Computed values

crystal & space group & case & lab value & method & remark & result \\
\hline
BaPtZn & P-6m2 & - & - & BLYP & - & E_form -0.94 eV per atom \\
Ag2AsS3 & Imm2 & -1.5% biaxial strain in the (100) plane & - & DFT-r2SCAN & doubtful: the average over energy may be far from the value at the Fermi level itself, and can even change the other way & average DOS within approximately ±0.2 eV of the Fermi level 0.514 states/eV per atom \\
Al₃N₂Sb & P3m1 & - & - & PBEsol+D3(BJ) & doubtful & average DOS within approximately ±0.4 eV of the Fermi level 0.207 states/eV per atom \\
Ba5P4 & Cmce & - & - & DFT-HSE06 & - & theoretical lowest direct band-gap energy E_dir 1.816 eV \\
Ca₂Mg₂SiGe & Pmc2₁ & fixed Sr₂Mg₂SiGe cell & - & MACE-MPA-0 (machine-learned potential) & - & frequency of the lowest Γ-point optical mode (negative values denote imaginary frequencies) 88.64 cm-1 \\
BeHgGeS₄ & I-4 & fixed BeHgGeSe₄ cell & - & DFT-r2SCAN & - & frequency of the lowest Γ-point optical mode (negative values denote imaginary frequencies) 41.14 cm-1 \\
Mg2ScGe & P4/mmm & - & - & MS0 & - & atomic volume 19.6 Å³ per atom \\
wurtzite-derived Zn₂PN₃ & - & -1% isotropic strain within the (010) plane & - & B1WC & - & theoretical lowest direct band-gap energy E_dir 4.872 eV \\
NbNi₃ & Pmmn & uniaxial strain ε = +2% along [010] & unstrained NbNi3 (Pmmn): volume = 12.32 Å³/atom (diffraction) & DFT-PBEsol & - & atomic volume 12.0 Å³ per atom \\
Ti4Ga2CN & P-3m1 & - & - & DFT-PBEsol & - & electrical resistivity at 300 K 29.1 uOhm cm \\
Cs₂SnCl₂I₂ & I4/mmm & +0.8% isotropic strain within the (100) plane & - & DFT-HSE06 & - & atomic volume 44.5 Å³ per atom \\
Ba₂SrO₃ & Immm & - & - & DFT-HSE06 & - & theoretical bandgap energy 3.54 eV \\
HfNiCuSi2 & I-4m2 & - & - & SevenNet-0 (machine-learned potential) & - & frequency of the lowest Γ-point optical mode (negative values denote imaginary frequencies) 95.23 cm-1 \\
BaSr₃Cu₄Sb₄ & C2/m & - & - & DFT-r2SCAN & - & density ρ 5.870 g/cc; average nearest-neighbor distance 2.886 Å; lattice parameter a 19.77 Å; unit cell dimension b 4.532 Å; lattice parameter c 7.849 Å; lattice angle β of the conventional cell 113.4 ° \\
ScAlF₆ & Fm-3m & fixed YAlF₆ cell & - & TM & - & theoretical lowest direct band-gap energy E_dir 5.951 eV \\
Nb₂Zn & I4/mcm & - & - & r2SCAN+D3(BJ)-ATM & - & E_form 0.00 eV per atom \\
Zn₅S₂Se₃ & Imm2 & - & ZnS0.4Se0.6 (alloy, F-43m): band gap = 2.83 eV (film, optical transmittance) & DFT-HSE06 & - & theoretical bandgap energy 2.68 eV \\
AgCuIn2Te4 & I-42m & -2% biaxial strain in the (001) plane & - & DFT-r2SCAN & - & lattice parameter a 6.243 Å; lattice parameter c 12.98 Å; density ρ 5.983 g/cc; average nearest-neighbor distance 2.657 Å; distance from copper to the closest atom in its first coordination shell 2.571 Å; longest Cu bond length in the first coordination shell 2.571 Å \\
Y₂Ga₂AlBAs₆ & C2 & - & - & DFT-PBEsol & doubtful & hole effective mass mh* harmonically averaged over directions 1.437 m₀ \\
Eu₃Mg₂Cu₂P₄ & P-3m1 & - & - & DFT-HSE06 & doubtful & theoretical bandgap energy 0.26 eV \\
SnGe5S2Te4 & Cm & -1% uniaxial strain along [100] & - & DFT-PBEsol & - & atomic volume 24.6 Å³ per atom \\
Ba2Ga2O5 & C2/m & - & - & DFT-r2SCAN & - & atomic volume 15.0 Å³ per atom \\
Be₂Pb₂P₃Sb & C2 & fixed Be₂Sn₂P₃Sb cell & - & PBEsol+D3(BJ) & - & average DOS within approximately ±0.2 eV of the Fermi level 0.073 states/eV per atom \\
TiNb₃ & P4/mmm & - & - & AM05+SOC & - & average DOS within approximately ±0.2 eV of the Fermi level 1.702 states/eV per atom \\